Compound & Space group & Method & Formation energy per atom [eV atom⁻¹] & expt. \\
\hline
tr6-calcium digermanide & - & r2SCAN & -0.6 & - \\
orthorhombic HgLi2Br4 & Pmn21, No. 31 & r2SCAN+rVV10 & -1.2 & - \\
rhombohedral BiI3 & R-3 & r2SCAN & -0.5 & formation enthalpy = -0.3903 eV/atom (298.15 K, quoted from Cubicciotti) \\
tetragonal Si4BC5 & I-4, No. 82 & r2SCAN & -0.1 & - \\
rhombohedral ZrThP2 & R-3m, No. 166 & r2SCAN & -1.6 & - \\
α-HgNa & - & r2SCAN & -0.3 & formation enthalpy = -45.2 kJ/mol, or -0.234 eV/atom (298 K) \\
LaIrGe & P-6m2 & PBE & -0.8 & - \\
cubic HgPtLu2 & Fm-3m, No. 225 & r2SCAN & -0.9 & - \\
trigonal AlScCO & P3m1, No. 156 & r2SCAN & -1.9 & - \\
orthorhombic Ga2Ir3La & Cmmm, No. 65 & r2SCAN & -0.6 & - \\
Ag3IBr3Cl & Aem2 & r2SCAN+rVV10 & -0.4 & - \\
LuPd2CdSb2 & P-4m2 & PBEsol & -0.7 & - \\
Li3PS4 & Pna21 & r2SCAN & -1.1 & - \\
orthorhombic Ni2ScLuB8 & Amm2, No. 38 & r2SCAN & -0.6 & - \\
orthorhombic Ir2Lu2B & Immm, No. 71 & PBEsol & -0.7 & - \\
ilmenite-type sodium metaniobate & - & r2SCAN & -2.7 & NaNbO3 (orthorhombic perovskite, Pbcm): formation enthalpy = -1299 kJ/mol (powder, 298 K, oxide melt solution calorimetry with thermochemical cycle) \\
trigonal Ga2ZnPdLi2 & P-3m1, No. 164 & r2SCAN & -0.4 & - \\
Mg2RuH2 & I4/mmm & r2SCAN & -0.3 & - \\
hexagonal TiTe (titanium(II) telluride) & P63/mmc, No. 194 & r2SCAN & -0.8 & - \\
hexagonal RuTiP & P-62m, No. 189 & r2SCAN & -1.1 & - \\
orthorhombic TlP2N3F2 & Fdd2, No. 43 & r2SCAN & -1.2 & - \\
trigonal Hg3PCl3 & P-3m1, No. 164 & r2SCAN+rVV10 & -0.6 & - \\
C15 LaPt2 & Fd-3m & r2SCAN+rVV10 & -1.1 & - \\
tetragonal MnSmNaO4 & I4mm, No. 107 & r2SCAN & -2.6 & - \\